Calculated properties

r²SCAN+U+rVV10 run on MnCr2V3O6(OH)6 [P1] (remark: the magnetic order is undecided) finished: maximum on-site magnetic moment = 4.04 Bohr magnetons, volume magnetization μ0M = 0.12 T, energy by which FM order is favored over the best competing order = -2 meV per magnetic atom
r²SCAN+rVV10 run on CoMnSe2 [I-42d] finished: maximum on-site magnetic moment = 4.17 Bohr magnetons, volume magnetization μ0M = 0.26 T, energy by which FM order is favored over the best competing order = -212 meV per magnetic atom
r²SCAN+U run on Li4CoFe3O8 [C2/m] finished: maximum on-site magnetic moment = 4.00 Bohr magnetons, volume magnetization μ0M = 1.53 T, energy by which FM order is favored over the best competing order = 1 meV per magnetic atom
DFT-PBE run on NaCrTe2 [Fd-3m] finished: maximum on-site magnetic moment = 3.12 Bohr magnetons, volume magnetization μ0M = 0.33 T, energy by which FM order is favored over the best competing order = 34 meV per magnetic atom [measured: NaCrTe2 (P-3m1): saturation moment per atom = 0.65 μB (single crystal, in a saturating field, 2 K, SQUID magnetometry)]
DFT-r2SCAN run on Cu3Be2F13 [R-3] (remark: the magnetic order is undecided) finished: maximum on-site magnetic moment = 1.20 Bohr magnetons, volume magnetization μ0M = 0.11 T
DFT-r2SCAN run on ThCr2Si2-type BaCo2As2 [I4/mmm] finished: maximum on-site magnetic moment = 1.12 Bohr magnetons, volume magnetization μ0M = 0.00 T, abs(P(EF)) = 0.0 %, energy by which FM order is favored over the best competing order = -8.2 meV per magnetic atom
r²SCAN+rVV10 run on FeSbSe3 [R3m] finished: maximum on-site magnetic moment = 3.42 Bohr magnetons, volume magnetization μ0M = 0.00 T
DFT-r2SCAN run on Mn2O3 [Im-3] finished: maximum on-site magnetic moment = 4.55 Bohr magnetons, volume magnetization μ0M = 1.30 T, abs(P(EF)) = 100 %, energy by which FM order is favored over the best competing order = -9 meV per magnetic atom [measured: Mn2O3 (Pbca): ordered moment = 4.2 μB (for Mn, 2 K, neutron powder diffraction)]
r²SCAN+rVV10 run on AgPtF6 [P-1] finished: maximum on-site magnetic moment = 0.49 Bohr magnetons, volume magnetization μ0M = 0.00 T, energy by which FM order is favored over the best competing order = -2 meV per magnetic atom
r²SCAN+U run on TaMoO4 [P-421m] finished: maximum on-site magnetic moment = 1.72 Bohr magnetons, volume magnetization μ0M = 0.00 T, energy by which FM order is favored over the best competing order = -8 meV per magnetic atom
DFT-r2SCAN run on Np2Pu3Nb2O12 [C2/m] finished: maximum on-site magnetic moment = 4.26 Bohr magnetons, volume magnetization μ0M = 0.10 T, abs(P(EF)) = 20 %, energy by which FM order is favored over the best competing order = -7 meV per magnetic atom
DFT-r2SCAN run on RbRh2O4 [P2/m] (remark: the magnetic order is undecided) finished: maximum on-site magnetic moment = 0.19 Bohr magnetons, volume magnetization μ0M = 0.00 T, abs(P(EF)) = 0.0 %, energy by which FM order is favored over the best competing order = -1 meV per magnetic atom
r²SCAN+U run on K2MnV4O12 [P21/c] (remark: the magnetic order is undecided) finished: maximum on-site magnetic moment = 4.12 Bohr magnetons, volume magnetization μ0M = 0.19 T, energy by which FM order is favored over the best competing order = 0.0 meV per magnetic atom
DFT-r2SCAN run on CrNbO2 [P-6m2] finished: maximum on-site magnetic moment = 2.91 Bohr magnetons, volume magnetization μ0M = 0.00 T, abs(P(EF)) = 0.0 %, energy by which FM order is favored over the best competing order = -388 meV per magnetic atom
DFT-r2SCAN run on MnHfO3 [R32] finished: maximum on-site magnetic moment = 4.09 Bohr magnetons, volume magnetization μ0M = 0.00 T, energy by which FM order is favored over the best competing order = -53 meV per magnetic atom
r²SCAN+U run on MnSn2F6 [C2/c] finished: maximum on-site magnetic moment = 4.25 Bohr magnetons, volume magnetization μ0M = 0.00 T, energy by which FM order is favored over the best competing order = -1 meV per magnetic atom
r²SCAN+U run on MnTc(BO3)2 [R-3] finished: maximum on-site magnetic moment = 4.27 Bohr magnetons, volume magnetization μ0M = 0.24 T, energy by which FM order is favored over the best competing order = -77.5 meV per magnetic atom
DFT-r2SCAN run on SrLaNiO4 [I4mm] finished: maximum on-site magnetic moment = 1.05 Bohr magnetons, volume magnetization μ0M = 0.00 T, abs(P(EF)) = 0.0 %, energy by which FM order is favored over the best competing order = -5 meV per magnetic atom
r²SCAN+rVV10 run on RbMn2ScTe4 [Cmme] finished: maximum on-site magnetic moment = 4.28 Bohr magnetons, volume magnetization μ0M = 0.00 T, energy by which FM order is favored over the best competing order = -67 meV per magnetic atom
r²SCAN+U run on MnPdF6 [P312] (remark: the magnetic order is undecided) finished: maximum on-site magnetic moment = 2.54 Bohr magnetons, volume magnetization μ0M = 0.49 T, energy by which FM order is favored over the best competing order = 0.0 meV per magnetic atom
DFT-r2SCAN run on Sr8Mn2As2O7 [R-3m] finished: maximum on-site magnetic moment = 3.68 Bohr magnetons, volume magnetization μ0M = 0.00 T, energy by which FM order is favored over the best competing order = -285 meV per magnetic atom
PBE+U run on calcite-type iron(III) borate [R-3c] finished: maximum on-site magnetic moment = 3.96 Bohr magnetons, volume magnetization μ0M = 0.00 T, energy by which FM order is favored over the best competing order = -138 meV per magnetic atom [measured: ordered moment = 4.7 μB (for Fe, 77 K), saturation magnetisation = 0.0115 T (300 K)]
DFT-r2SCAN run on TiMn6Ge6 [Cmm2] finished: maximum on-site magnetic moment = 3.92 Bohr magnetons, volume magnetization μ0M = 0.95 T, abs(P(EF)) = 23 %, energy by which FM order is favored over the best competing order = 21 meV per magnetic atom
r²SCAN+U run on NiFeV2O8 [P1] finished: maximum on-site magnetic moment = 3.94 Bohr magnetons, volume magnetization μ0M = 0.00 T, energy by which FM order is favored over the best competing order = -5.6 meV per magnetic atom
r²SCAN+U run on Na4Co3F12 [P-1] finished: maximum on-site magnetic moment = 3.09 Bohr magnetons, volume magnetization μ0M = 0.25 T, energy by which FM order is favored over the best competing order = -38 meV per magnetic atom
DFT-r2SCAN run on CaMn2N2 [P42/nmc] finished: maximum on-site magnetic moment = 3.26 Bohr magnetons, volume magnetization μ0M = 0.00 T, energy by which FM order is favored over the best competing order = -643 meV per magnetic atom
DFT-PBE run on Mn2TeO6 [Pmn21] finished: maximum on-site magnetic moment = 2.23 Bohr magnetons, volume magnetization μ0M = 0.00 T, energy by which FM order is favored over the best competing order = -20 meV per magnetic atom
DFT-r2SCAN run on Co9H [Immm] finished: maximum on-site magnetic moment = 1.98 Bohr magnetons, volume magnetization μ0M = 1.92 T, abs(P(EF)) = 66 %, energy by which FM order is favored over the best competing order = 180 meV per magnetic atom
r²SCAN+U run on cubic double perovskite Sr2MnWO6 [Fm-3m] finished: maximum on-site magnetic moment = 4.15 Bohr magnetons, volume magnetization μ0M = 0.00 T, energy by which FM order is favored over the best competing order = -13 meV per magnetic atom [measured: Sr2MnWO6 (P21/c): ordered moment = 4.54 μB (for Mn, 2.4 K, neutron powder diffraction)]
r²SCAN+U run on KSrTiOsO6 [F-43m] finished: maximum on-site magnetic moment = 1.11 Bohr magnetons, volume magnetization μ0M = 0.00 T, abs(P(EF)) = 0.0 %, energy by which FM order is favored over the best competing order = -184 meV per magnetic atom
DFT-PBE run on CsPdCrF6 [I-4m2] finished: maximum on-site magnetic moment = 2.07 Bohr magnetons, volume magnetization μ0M = 0.00 T, abs(P(EF)) = 0.0 %
r²SCAN+rVV10 run on NaV2O5 [Pmmn] finished: maximum on-site magnetic moment = 0.35 Bohr magnetons, volume magnetization μ0M = 0.00 T, energy by which FM order is favored over the best competing order = -14 meV per magnetic atom